Computed values

With PET-OMat-S (machine-learned potential), we obtain for TaTi2Fe3Co3Si3 in Imm2 an average volume per atom of 12.0 Å³/atom.
Calculations on tellurium(IV) oxide (TeO2) in Fdd2 (under biaxial strain of +3% in the (001) plane) with r2SCAN+rVV10 yield an energy relative to the unstrained structure of 9.668 meV per atom and a half-trace of the in-plane stress tensor (compression negative) of 3.464 GPa.
Calculations on CaCd2Ga2N4 in Cm with DFT (r2SCAN) yield a computed minimum direct energy gap of 0.502 eV.
With hybrid DFT (HSE06), we obtain for hawleyite (cadmium monosulfide) ([001] axis strained uniaxially by +1%) a computed band gap of 1.89 eV. Measurements on unstrained CdS (zincblende, F-43m) find a band gap of 2.4 eV (300 K, direct).
With HISS, we obtain for Zn6SSe5 in P3m1 a computed minimum direct energy gap of 2.950 eV.
With DFT (LDA), we obtain for indium(II) oxide (InO) in I4/mmm an average volume per atom of 17.4 Å³/atom.
With rev-vdW-DF2, we obtain for V2Al in I4/mmm (remark: without LO-TO splitting) a highest phonon wavenumber at q = 0 (without LO–TO splitting) of 345 1/cm.
Calculations on KZnHgAlS4 in C2 with DFT-PBEsol yield a computed band gap of 1.41 eV.
With SevenNet-l3i5 (machine-learned potential), we obtain for AgCo7 in P4/mmm a ΔE_f of 0.09 eV atom⁻¹.
With LC-ωPBE, we obtain for MgGa2SnN4 in I-42m a computed minimum direct energy gap of 7.561 eV.
With PBEsol+U, we obtain for CsOsF6 in R-3m (remark: doubtful) a m_h* (harmonic average over directions) of 8.862 m0.
Calculations on MoPt2 in Immm ([010] axis strained uniaxially by -2%) with OFR2 yield an average volume per atom of 14.9 Å³/atom. As measured, unstrained MoPt2 (Immm) has a volume of 14.77 Å³/atom (diffraction).